## Nb6Cr (C2/m)
MACE-MPA-0 (machine-learned potential) results
formation enthalpy: 0.04 eV per atom

## cesium rubidium yttrium iodide (CsRb2YI6) (R3, no. 146)
GW (G0W0@HSE06) results
theoretical E_g: 6.14 eV

## Hf-Ti-Ir-Zn compound HfTiIr4Zn2 (P4/mmm, no. 123)
r2SCAN results
remark: doubtful
phonon-limited in-plane resistivity ρ_ab at 300 K: 13.79 uOhm cm
phonon-limited electrical resistivity ρ_c at 300 K: 11.46 uOhm cm
electron-phonon coupling parameter: 0.039
electronic MFP λ_e (T = 300 K): 65.22 nm

## ruthenium lead phosphide (RuPb4P4) (P1, no. 1)
HSE06 results
remark: doubtful
theoretical E_g: 0.45 eV

## sodium vanadium oxide (Na3VO8) (I-42m, no. 121)
MACE-MPA-0 (machine-learned potential) results
frequency of the highest optical mode at Γ in the computed cell: 891.5 1/cm

## Ba-Ga-Al compound BaGa3Al (I4mm, no. 107)
PET-OMAD-S (machine-learned potential) results
V/N: 22.0 Å3/atom

## Mg3Zn2STe4 (Cm, no. 8)
HSE06 results
formation enthalpy: -0.94 eV per atom

## rubidium aluminum fluoride (RbAlF4) (P4/mmm, no. 123)
BEEF-vdW results
remark: without LO-TO splitting
highest optical phonon frequency at Γ: 641 1/cm

## tin lead silicide (Sn2PbSi5) (P-42m, no. 111)
LDA results
lowest ω_opt(Γ) (< 0 if imaginary): 59.05 1/cm

## RbCsZn2P2 (P-3m1)
r2SCANh+SOC results
V/N: 27.2 Å3/atom

## Na2CdZn3AlGaO8 (P1, no. 1)
PBEsol results
remark: doubtful
harmonic mean of the directional hole effective masses: 0.960 mₑ

## molybdenum tungsten telluride (MoW3Te8) (P-6m2, no. 187)
HISS results
theoretical E_g: 1.44 eV

## Ti-Pd-In compound TiPd2In (Fm-3m, no. 225)
PBEsol+DMFT results
largest long-lived d-shell local moment in the paramagnetic state: 0.293 μ_B
largest unscreened (instantaneous) d-shell local moment: 1.619 μ_B
mass enhancement m*/m: 1.225

## Pt-Ni compound PtNi (R-3m, no. 166)
PBEsol results
average DOS within approximately ±0.2 eV of the Fermi level: 1.469 states/eV per atom
⟨v_F⟩: 3.365 10⁵ m/s
spin polarisation in the vicinity of the Fermi level: -64.02 %
highest spin moment of any atom: 0.777 μ_B
measured: Ni0.5Pt0.5 (alloy, Fm-3m): ordered moment = 0.28 μB (for Ni, magnetic diffuse neutron scattering)

## Ga3AlAs3P (R3m, no. 160)
PBEsol results
V/N: 22.1 Å3/atom

## Zn3TeS2 (I212121, no. 24)
HSE06 results
remark: without LO-TO splitting
highest optical phonon frequency at Γ: 323 1/cm

## tantalum tungsten molybdenum carbide (Ta2WMoC2) (Pm, no. 6)
HISS results
theoretical E_g: 0.00 eV

## Y2AgP2O (C2/m)
HSE06 results
theoretical E_g: 0.34 eV

## Sc3Sb2Se (Immm), -2.4% uniaxial strain along [100]
PET-OMAD-S (machine-learned potential) results
energy difference ΔE with respect to the unstrained lattice: 3.432 meV/atom
axial stress under uniaxial loading (tensile positive): -1.999 GPa

## Ni4BC (P4/mmm, no. 123)
PET-OMat-S (machine-learned potential) results
V/N: 9.3 Å3/atom

## GaBrCl2 (P1, no. 1)
PET-OMAD-S+D3(BJ) (machine-learned potential) results
V/N: 23.3 Å3/atom

## Hf2Se4I3Br (P1, no. 1)
r2SCAN+D3(BJ) results
mean Br–neighbor distance (2 nearest neighbors): 2.783 Å

## In3AlN2Sb2 (Cm)
PBEsol results
V/N: 21.5 Å3/atom

## ZrRu2Sn (Fm-3m), -1% biaxial strain in the (001) plane
MS2 results
theoretical E_g: 0.16 eV

## Cu4TiTe2S2 (Fmm2, no. 42)
BLYP results
remark: doubtful
harmonic mean of the directional hole effective masses: 1.061 mₑ

## Ni4SiAs3 (P-6m2)
HSE12s+SOC results
theoretical E_g: 0.00 eV

## gallium aluminum arsenide (Ga2AlAs3) (C2221, no. 20)
MGGAC results
remark: doubtful
electron band mass: 0.34 mₑ

## Ti-Ta-In compound Ti3TaIn2 (P4/mmm, no. 123), at 2.5 GPa
SCAN+rVV10 results
V/N: 17.8 Å3/atom

## GaAl4As3Bi2 (R3m, no. 160)
PET-OMAD-S (machine-learned potential) results
elastic constant C44: 23.94 GPa
Poisson's ratio ν_H in the Hill approximation: 0.286
aggregate compressional wave velocity V_P: 4.096 km s⁻¹
speed of sound (shear waves, polycrystal): 2.243 km s⁻¹
Debye temperature derived from elastic moduli: 250.9 K

## Si7C (Amm2, no. 38), (010) biaxial strain, ε_∥ = -3%, ε_⊥ = 0
MS0 results
average DOS within approximately ±0.2 eV of the Fermi level: 0.075 states/eV per atom

## Co2NiCu3Zn3Al3 (Cmm2, no. 35)
SevenNet-0 (machine-learned potential) results
V/N: 12.6 Å3/atom

## CuGePO (R3m, no. 160)
SevenNet-0 (machine-learned potential) results
bulk modulus K: 75 GPa